Simulation summary

According to DD-PBE0, Lu2MgO4 (space group Cmce) has a theoretical band gap of 6.1 eV.

At the DFT-HSE06 level, C40 CrSi2 (space group P6222) (-1.2% uniaxial strain along [0001]) shows a theoretical band gap of 1.2 eV. Experimentally, unstrained CrSi2 (C40 hexagonal, P6222) has a band gap of 0.35 eV (indirect).

At the DD-r2SCANH+SOC level, AlBiF6 (space group R-3) (P = 12 GPa) shows a theoretical band gap of 8.2 eV.

According to B1WC, LiSiNO (space group R3m) has a theoretical band gap of 5.5 eV.

According to DFT (LDA), Ga2S2Te (space group I41md) has a theoretical band gap of 1.9 eV.

According to DFT-HSE06, In4GaZnLa6 (space group I4/mmm) has a theoretical band gap of 0.0 eV.

At the HSE06+D3 level, Zn3Ga3Te2SeI3 (space group P31m) (on the lattice of Hg3Ga3Te2SeI3) shows a theoretical band gap of 1.9 eV.

According to DFT (LDA), Hf5Si (space group R32) has a theoretical band gap of 0.0 eV.

At the DFT-HSE06 level, CdPb3Te4 (space group Pmmm) (remark: doubtful: the gap is so narrow that the bands may be crossed or inverted) shows a theoretical band gap of 0.1 eV.

At the DFT-HSE06 level, AlCa2NO2 (space group Cmc21) shows a theoretical band gap of 3.5 eV.

According to DFT-r2SCAN, Al4P3As (space group P-4m2) (+2% (001) biaxial strain) has a theoretical band gap of 1.7 eV.

According to SCAN, MgNaAsO4 (space group I-4) has a theoretical band gap of 4.5 eV.

According to TM, ScHf2Ir3 (space group P4/mmm) has a theoretical band gap of 0.0 eV.

According to DFT-r2SCAN, Cu2YMg2 (space group I4/mmm) has a theoretical band gap of 0.0 eV.

According to DFT-HSE06, Ge3Sn2S3Se2 (space group R3m) (P = 2 GPa) has a theoretical band gap of 0.4 eV.

At the HISS level, In4NPAs2 (space group R3m) (+2% strain along [1-100], no Poisson relaxation) shows a theoretical band gap of 0.0 eV.

According to LDA+U, BaTiP2O8 (space group P-3m1) has a theoretical band gap of 2.6 eV. As measured, BaTiP2O8 (phase not stated) has a band gap of 3.8 eV (298 K).

At the PBE0+SOC level, Bi2SrO4 (space group C2/m) shows a theoretical band gap of 4.3 eV.

According to DFT-HSE06, NbTa3Li4O12 (space group Im-3m) has a theoretical band gap of 3.6 eV. Experimentally, LiNb0.25Ta0.75O3 (alloy, R3c) has a band gap of 4.18 eV (diffuse reflectance).

At the mTASK level, GaLiC (space group F-43m) (lattice parameters set to LiAlC values) shows a theoretical band gap of 1.6 eV.

According to DFT-HSE06, GaNiO3 (space group P63/mmc) (biaxially strained by +1% in the (11-20) plane, cell otherwise fixed) (remark: doubtful) has a theoretical band gap of 1.4 eV.

At the DFT-PBEsol level, La2Y2PSbBi2 (space group P2/m) (-1.2% (100) biaxial strain) shows a theoretical band gap of 0.0 eV.

According to DFT-r2SCAN, MgCd2S3 (space group P-3m1) (-1.5% biaxial strain in the (0001) plane) has a theoretical band gap of 1.3 eV.

At the DFT (LDA) level, SnGeSi6 (space group Pm) shows a theoretical band gap of 0.0 eV.

According to HSE06@PBE, SrAs2O6 (space group P-31m) has a theoretical band gap of 5.3 eV.

At the DFT-HSE06 level, Au3Pt (space group P4/mmm) (lattice parameters set to NiAu3 values) shows a theoretical band gap of 0.0 eV.

At the DFT-HSE06 level, η-Sn4Au (space group Ccce) (biaxially strained by +1.6% in the (010) plane, cell otherwise fixed) shows a theoretical band gap of 0.0 eV.

According to DFT (LDA), FeCaOS (space group P21) (-2.4% (100) biaxial strain) (remark: doubtful: the gap is so narrow that the bands may be crossed or inverted) has a theoretical band gap of 0.1 eV. In experiments on unstrained FeCaOS (polar hexagonal layered, CaZnOS type, P63mc), the band gap is 1.43 eV (powder, diffuse reflectance UV-visible spectroscopy).

According to DFT-HSE06, Al3GaInSb5 (space group Imm2) has a theoretical band gap of 1.3 eV.

At the DFT-HSE06 level, MoHfSe3Te (space group P3m1) (lattice parameters set to TiMoSe3Te values) shows a theoretical band gap of 0.0 eV.

According to GW (G0W0@r2SCAN), HfZr2TiO8 (space group I-42m) has a theoretical band gap of 5.6 eV.

According to revPBE0, BaS3 (barium trisulfide) (space group P-421m) (biaxially strained by +1.5% in the (001) plane, cell otherwise fixed) has a theoretical band gap of 3.2 eV. When BaS3 (P-421m) is measured, the band gap is 2.51 eV (nanostructure, diffuse reflectance).